Simulation summary

Compound, Symmetry, Theory, Result
NpNi5, P6/mmm, "the Hubbard-I limit (on PBEsol, with multiplets scaled as the lanthanides' are)", "f ion's valence in the Hubbard-I limit 4; energy to bring an electron from the filled bands into the f shell, in the Hubbard-I limit 0.1 eV"
uranium diboride, "P6/mmm, #191", "the Hubbard-I limit (on PBEsol, with multiplets scaled as the lanthanides' are)", "f ion's valence in the Hubbard-I limit 4; energy to bring an electron from the filled bands into the f shell, in the Hubbard-I limit 1.1 eV"
Eu2CaH6, "P-6, #174", "the Hubbard-I limit (on PBEsol, with multiplets scaled to measurement)", f ion's valence in the Hubbard-I limit 2
Ag2MgGd, "Fm-3m, #225", "the Hubbard-I limit (on PBEsol, with multiplets scaled to measurement)", "f ion's valence in the Hubbard-I limit 3; energy to bring an electron from the filled bands into the f shell, in the Hubbard-I limit 4.3 eV"